DFT results

crystal	symmetry	system	method	remark	result	experimental value
Mg4Si2O7(NH2)(OH)	Cm	-	r²SCAN+rVV10	-	volume per atom 12.8 Å³/atom	-
MgTiNb2	Fm-3m	-	r²SCAN	the magnetic order is undecided	magnetic moment 0.45 Bohr magnetons per atom	-
zinc-blende GeSi	F-43m	-	r²SCAN+rVV10	-	B0 86 GPa	-
NdTiTe3	C2/m	-	r²SCAN+rVV10	4f moments left out; the magnetic order is undecided	magnetic moment 0.00 Bohr magnetons per atom	-
KSrMnRuO6	F-43m	-	r²SCAN	-	B0 157 GPa	-
NbW3O8	Fmmm	-	r²SCAN+U	the magnetic order is undecided	maximum on-site magnetic moment 1.34 μ_B; saturation magnetic polarisation Js 0.08 T; energy advantage of parallel spin alignment over the best alternative arrangement -1.3 meV per magnetic atom	-
TiV4W3	P-4m2	-	r²SCAN	-	formation energy per atom -0.02 eV per atom	-
BiInTe2	R-3m	start: HSE06	G₀W₀@HSE06 with spin-orbit coupling	-	energy margin of the class assignment at the G0W0 level 0.57 eV; E_inv (G0W0, negative for inverted bands) 0.57 eV; persistent inversion energy in the single-shot GW approximation 0.57 eV	-
Nb2O3	P4/m	-	r²SCAN	-	rigidity modulus 95 GPa; modulus of elasticity in tension 250 GPa	-
NaBiMgIrO6	R3	-	HSE06	-	magnetic moment 0.00 Bohr magnetons per atom	-
WMn4SiB2(103)	I4/mcm	-	r²SCAN	-	surface energy σ 2.25 J m-2	-
chalcopyrite MgGeP2	-	-	r²SCAN+rVV10	-	formation energy per atom -0.39 eV per atom	-
BaMgMoO5	P63/mmc	-	r²SCAN	-	magnetic moment 0.00 Bohr magnetons per atom	-
AuRhO2	R-3m	-	r²SCAN	-	B0 189 GPa	-
Ta4Mn	R-3m	-	r²SCAN	-	B0 215 GPa	-
MnFe2B	Pnma	-	GGA-PBEsol	-	B0 282 GPa	-
Al7O2F17	C2/c	-	r²SCAN	-	rigidity modulus 55 GPa; modulus of elasticity in tension 117 GPa	-
CuGa2VN4	P-3m1	-	r²SCAN	-	magnetic moment 0.01 Bohr magnetons per atom	-
ZnMnO2	Pca21	-	r²SCAN+U	-	ρ_calc 5.03 g cm⁻³	-
SrInO2(NO2)	P-1	-	r²SCAN	-	formation energy ΔEcp relative to the most competing phases 86 meV per atom; cohesive energy (E_coh) 4.56 eV per atom	-
LiV3OF11	P21	-	r²SCAN+U+rVV10	-	formation energy per atom -2.97 eV per atom	-
NiFe3O5F	P21	-	r²SCAN+U	-	maximum on-site magnetic moment 3.88 μ_B; saturation magnetic polarisation Js 0.00 T; energy advantage of parallel spin alignment over the best alternative arrangement -195 meV per magnetic atom	-
MnO2	I4/m	-	r²SCAN+U	-	maximum on-site magnetic moment 2.59 μ_B; saturation magnetic polarisation Js 0.00 T; energy advantage of parallel spin alignment over the best alternative arrangement -21 meV per magnetic atom	MnO2 (rutile, P42/mnm): ordered moment 2.34 μB (for Mn, neutron scattering)
BaFe2GeSe6	P1	-	r²SCAN	-	maximum on-site magnetic moment 3.45 μ_B; saturation magnetic polarisation Js 0.00 T; energy advantage of parallel spin alignment over the best alternative arrangement -324 meV per magnetic atom	-